crystal	symmetry	case	functional	cell volume per atom [Å³ per atom]	experiment
MgZnTe2	P-4m2	-1.5% biaxial strain in the (001) plane	DFT-PBE	31.4	-
InN (indium mononitride)	-	-1.5% biaxial strain in the (0001) plane	DFT-PBEsol	15.1	unstrained InN (P63mc): volume 15.39 Å³/atom (diffraction)
4H-Ag	P63/mmc	started as P63/mmc	SCC-DFTB (tight binding)	19.3	volume 18.04 Å³/atom (diffraction)
NaZnAs	F-43m	-	DFT-r2SCAN	20.4	-
trigonal Ca3Tl2Cd	P-3m1, #164	-	DFT-PBEsol	27.4	-
Au (gold)	-	-	DFT (LDA)	16.9	volume 16.96 Å³/atom (diffraction)
β-tin elemental silicon	-	-	DFT-PBEsol	15.1	Si (Fd-3m): volume 20.02 Å³/atom (300 K, diffraction)
Pt (platinum)	-	-0.8% uniaxial strain along [110]	DFT-r2SCAN	15.3	unstrained Pt (Fm-3m): volume 15.08 Å³/atom (diffraction)
LiF (lithium fluoride)	-	-	PET-OMAD-S (machine-learned potential)	8.0	volume 8.17 Å³/atom (diffraction)
TaMo	Pm-3m	-	revPBE	17.0	-
tetragonal LaCu2Si2	I4/mmm, #139	-	DFT-PBE	17.2	-
cubic Fe3Ag	Pm-3m, #221	-	DFT-PBE	13.5	-
NiAs-type SnCu	P63/mmc	at 4 GPa	DFT-PBEsol	17.6	SnCu (P63/mmc) at ambient pressure: volume 19.33 Å³/atom (diffraction)
cubic ordered Al0.25Ga0.75P	P-43m, #215	-	DFT-PBEsol	20.2	-
rock salt tantalum(IV) carbide	Fm-3m, #225	at 2 GPa	DFT-PBEsol	10.9	TaC (Fm-3m) at ambient pressure: volume 11.04 Å³/atom (diffraction)
tetragonal SrSnTe2	P4/mmm, #123	-	DFT-r2SCAN	35.3	-